First-principles data

compound	symmetry	case	measured	functional	remark	result
In5AlP4As2	P3m1	biaxial ε∥ = -3%, (0001) plane	-	GFN1-xTB (tight binding)	-	energy relative to the unstrained cell 17.60 meV/atom; mean in-plane stress, positive in tension -3.716 GPa
In3Ga2AlAs6	P3m1	-	-	PET-MAD-S 1.6 (machine-learned potential)	-	elastic constant C44 26.45 GPa
SnGeSi4	Cm	+0.8% [100] uniaxial strain	-	DFT-PBE	-	density of states within about 0.4 eV of the Fermi level 0.042 states/eV per atom
wurtzite ZnO	-	-	C44 42.47 GPa (single crystal, 300 K), Poisson's ratio 0.358 (hexagonal, 293 K, polycrystal average from single-crystal data), longitudinal speed of sound 6.37 km/s (303 K), transverse speed of sound 3 km/s, Debye temperature 416 K (wurtzite, extrapolated to 0 K)	PET-MAD-S 1.6 (machine-learned potential)	-	elastic constant C44 37.50 GPa; Poisson's ratio (Hill average) 0.373; longitudinal speed of sound in a polycrystal 5.957 km/s; transverse speed of sound in a polycrystal 2.679 km/s; elastic Debye temperature 395.2 K
ordered InP0.25As0.75	Pmm2	-	-	PET-MAD-S 1.6 (machine-learned potential)	-	volume 27.7 Å³ per atom
ordered In0.5Ga0.5S	P-3m1	-	-	PET-OMAD-S+D3(BJ) (machine-learned potential)	-	lowest optical phonon at the zone centre (negative if imaginary) 25.59 cm⁻¹
FeSb2	I4/mcm	-0.5% [001] uniaxial strain	-	DFT-PBEsol	-	density of states within about 0.2 eV of the Fermi level 0.833 states/eV per atom; largest spin moment on one atom 1.474 μB; energy relative to the unstrained cell 0.217 meV/atom; uniaxial stress, positive in tension -0.790 GPa
BiAlAsSb	R3m	-	-	DFT-PBEsol	-	lattice constant a 4.076 Å; lattice constant c 20.66 Å; density 7.253 g/cm³; mean distance to the nearest neighbour 2.865 Å
LiI	Fm-3m	-	volume 27.00 Å³/atom (diffraction)	DFT (LDA)	-	volume 24.5 Å³ per atom
WTeO6	R-3	-	-	DFT-PBEsol	-	energy of formation -1.55 eV per atom
MoNi	P4/mmm	-	-	WC	-	density of states within about 0.2 eV of the Fermi level 1.081 states/eV per atom; mean Fermi velocity 3.877 10⁵ m/s
wurtzite ZnSe	-	-	ZnSe (F-43m): static permittivity 9.1 (clamped)	DFT-PBEsol	doubtful	static permittivity 10.0
Ag3NiO3	P42/mnm	-	-	PBE+U	-	energy of formation -0.41 eV per atom
W2CoPt	Pmm2	-	-	DFT-PBEsol	-	energy of formation -0.10 eV per atom
Si2GeC	Cm	at 4 GPa	-	DFT-PBEsol	-	density of states within about 0.2 eV of the Fermi level 0.150 states/eV per atom
B2 NiAl	Pm-3m	-	shear modulus 71.5 GPa (polycrystal, 295 K), Young's modulus 206 GPa (B2), C11 204.6 GPa (single crystal), C12 143 GPa (B2, single crystal, 298 K)	DFT-PBE	-	density of states within about 0.2 eV of the Fermi level 0.428 states/eV per atom; mean Fermi velocity 7.200 10⁵ m/s; shear modulus (Hill average) 70.58 GPa; Young's modulus (Hill average) 184.6 GPa; elastic constant C11 203.6 GPa; elastic constant C12 138.7 GPa
GaIn2AsSb2	P3m1	-	-	MACE-MPA-0 (machine-learned potential)	without LO-TO splitting	top optical phonon 200 cm⁻¹
GeSiO4	Pmma	-	-	DFT-PBE	doubtful	hole mass (harmonic mean over directions) 2.043 m_e
B2 MnZn	Pm-3m	-	volume 14.47 Å³/atom (diffraction)	RPBE	-	volume 14.4 Å³ per atom
double perovskite Sr2CuTeO6	-	biaxial ε∥ = +2.4%, (001) plane	unstrained Sr2CuTeO6 (I4/m): volume 12.49 Å³/atom (diffraction)	MACE-MPA-0 (machine-learned potential)	-	volume 13.1 Å³ per atom
Mg3ZnF8	Pmmm	-	-	DFT-PBE	-	energy of formation -3.21 eV per atom
Pb3SnTi2O9	P4mm	-	-	DFT-PBE	doubtful	lattice constant c 14.58 Å
Cs6OBr4	R-3c	biaxial ε∥ = +0.8%, (0001) plane	-	HSE06+D3(BJ)	-	computed smallest direct gap 2.872 eV
CaCu5	P6/mmm	+1% biaxial strain in the (0001) plane	-	DFT (LDA)	-	density of states within about 0.2 eV of the Fermi level 0.413 states/eV per atom